{"compound": "Ca4Sb2Te", "space_group": "I-42d, No. 122", "method": "diffusion Monte Carlo on cohesion (with LDA's fixed nodes, against r2SCAN+rVV10)", "ΔE_coh (DMC − DFT) [eV/atom]": -0.37}
{"compound": "CoNiH2", "space_group": "P4/mmm, No. 123", "method": "r2SCAN meta-GGA", "bulk modulus B0 [GPa]": 192}
{"compound": "NaAlS2", "space_group": "I-42d", "method": "r2SCAN meta-GGA", "crystal density [g/cm^3]": 2.10, "atomization energy per atom [eV/atom]": 4.07}
{"compound": "GdCo2B6", "space_group": "Immm", "method": "r2SCAN meta-GGA", "volume per atom [Å³ per atom]": 8.8}
{"compound": "RbMn2AlO6", "space_group": "C2/m", "method": "HSE06 hybrid DFT", "calculated minimum direct energy gap [eV]": 4.21}
{"compound": "LiNiO2", "space_group": "C2, No. 5", "method": "r2SCAN+U", "crystal density [g/cm^3]": 4.92, "energy relative to the most stable decomposition products [meV atom⁻¹]": 16, "expt.": "LiNiO2 (layered, R-3m): density = 4.7 g/cm³"}
{"compound": "Cs2NaInF6", "space_group": "Fm-3m", "method": "r2SCAN meta-GGA", "crystal density [g/cm^3]": 4.90, "energy relative to the most stable decomposition products [meV atom⁻¹]": -42, "atomization energy per atom [eV/atom]": 4.03, "expt.": "density = 4.87 g/cm³ (K2NaCrF6 type, X-ray density)"}
{"compound": "NaGaGeAs2", "space_group": "P63mc, No. 186", "method": "r2SCAN meta-GGA", "volume per atom [Å³ per atom]": 23.1}
{"compound": "K3AgO", "space_group": "Pm-3m, No. 221", "method": "HSE06 hybrid DFT", "formation energy from the elements [eV/atom]": -0.54}
{"compound": "TlZnBr3", "space_group": "Pm-3m", "method": "HSE06 hybrid DFT", "calculated minimum direct energy gap [eV]": 2.28}
{"compound": "VOF", "space_group": "Pmn21, No. 31", "method": "r2SCAN+U", "crystal density [g/cm^3]": 4.33, "energy relative to the most stable decomposition products [meV atom⁻¹]": -34, "expt.": "VOF (rutile, P42/mnm): density = 4.46 g/cm³ (directly observed density)"}
{"compound": "CoTaTe2", "space_group": "P3m1, No. 156", "method": "r2SCAN+rVV10", "formation energy from the elements [eV/atom]": -0.39}
{"compound": "NiZr2S4", "space_group": "Cm, No. 8", "method": "r2SCAN meta-GGA", "volume per atom [Å³ per atom]": 19.4}
{"compound": "wurtzite CuCl", "space_group": "P63mc, No. 186", "method": "r2SCAN meta-GGA", "volume per atom [Å³ per atom]": 19.2, "expt.": "volume = 21.25 Å³/atom (diffraction)"}
{"compound": "AlWO4", "space_group": "C2/m", "method": "HSE06 hybrid DFT", "magnetic moment per atom [μB per atom]": 0.00}
{"compound": "Ba3ScSe4F", "space_group": "I4/mcm, No. 140", "method": "r2SCAN meta-GGA", "magnetic moment per atom [μB per atom]": 0.00}